Zr3S5Se in Cm, monoclinic was studied in rev-vdW-DF2, where its calculated minimum direct band gap equals 0.862 eV.
Within HSE06+D3, epsilon-InSe (under uniaxial strain of +1.6% in the [0001] direction) is found to have a calculated minimum direct band gap of 1.334 eV. In the lab, unstrained InSe (P-6m2) shows a band gap of 1.31 eV (4 K, near-band-edge photoluminescence peak).
Within GW (G0W0 from r²SCAN), In2Al5Sb7 (indium aluminum antimonide) in R3m, rhombohedral (lattice parameters set to In2Ga5Sb7 values) is found to have a calculated minimum direct band gap of 1.397 eV.
Ba4Cu2AsP in P2/m, monoclinic (lattice parameters set to Ba4Au2AsP values) was studied in HSE06, where its calculated minimum direct band gap equals 1.199 eV.
ZnAl2O4 spinel (biaxial ε_∥ = -0.5%, (001) plane) was studied in PBEsol, where its calculated minimum direct band gap equals 3.998 eV.
Within B1WC, BaSrZnAs2 (barium strontium zinc arsenide) in Cmc21, orthorhombic (lattice parameters set to BaSrZnP2 values) is found to have a calculated minimum direct band gap of 1.207 eV.
Rb4KH5 (rubidium potassium hydride) in R-3m, rhombohedral ((0001) in-plane biaxial strain of -3%, no out-of-plane cell relaxation) was studied in HSE06, where its calculated minimum direct band gap equals 3.969 eV.
GaB2NAs2 in P3m1, trigonal was studied in HSEsol, where its calculated minimum direct band gap equals 0.770 eV.
Li2HgSnSeTe3 in Cm, monoclinic was studied in r2SCAN, where its calculated minimum direct band gap equals 0.837 eV.
Within rev-vdW-DF2, GeH3Cl in Cmc21, orthorhombic (at 6 GPa) is found to have a calculated minimum direct band gap of 4.396 eV.
Within rev-vdW-DF2, LuSeF in P4/nmm, tetragonal is found to have a calculated minimum direct band gap of 1.055 eV.
Cs2AuCl (cesium gold chloride) in Cmcm, orthorhombic (biaxial ε_∥ = +2.4%, (001) plane) was studied in PBEsol+D3(BJ), where its calculated minimum direct band gap equals 0.512 eV.
Cs3RbAu2Bi2 in Pm was studied in revM11, where its calculated minimum direct band gap equals 4.774 eV.
Within DSH, scheelite-type PbWO4 in I41/a, tetragonal (initialized in the I41/a phase) is found to have a calculated minimum direct band gap of 5.377 eV. In experiments on PbWO4 (I41/a), the band gap is 3.9 eV (scheelite).
AlScN2 in C2/m (+3% biaxial strain in the (100) plane) was studied in r2SCAN, where its calculated minimum direct band gap equals 1.718 eV.
Al4Se3S in Cm, monoclinic was studied in r²SCAN+D3(BJ), where its calculated minimum direct band gap equals 1.847 eV.
Within optB88-vdW, RbAu3Si (rubidium gold silicide) in R3m, rhombohedral (biaxial ε_∥ = +1%, (11-20) plane) (remark: doubtful: the gap is so narrow that the bands may be crossed or inverted) is found to have a calculated minimum direct band gap of 0.211 eV.
Within HSE06+D3(BJ), ZrMo2Se8 (zirconium molybdenum selenide) in P-3m1, trigonal is found to have a calculated minimum direct band gap of 0.576 eV.
Within rMGGAC, Ac4Se3STe2 in Cm is found to have a calculated minimum direct band gap of 2.958 eV.
AlGa2N3 in Imm2 was studied in GW (G0W0 from r²SCAN), where its calculated minimum direct band gap equals 4.051 eV. Experiment gives AlGa2N3 (alloy, P63mc) a band gap of 4.09 eV (film, photoluminescence peak).
AlInWO6 (aluminum indium tungsten oxide) in P312, trigonal (biaxial ε_∥ = -2%, (10-10) plane) was studied in PBE0, where its calculated minimum direct band gap equals 4.790 eV.
AsNO in Cc, monoclinic (lattice parameters set to PNO values) was studied in HSE06, where its calculated minimum direct band gap equals 5.251 eV.
Within HSE06, SiTe in Cmc21, orthorhombic is found to have a calculated minimum direct band gap of 1.118 eV.
In2Sc3N5 in C2/m (on the lattice of Y2Sc3N5) was studied in HSE06, where its calculated minimum direct band gap equals 2.458 eV.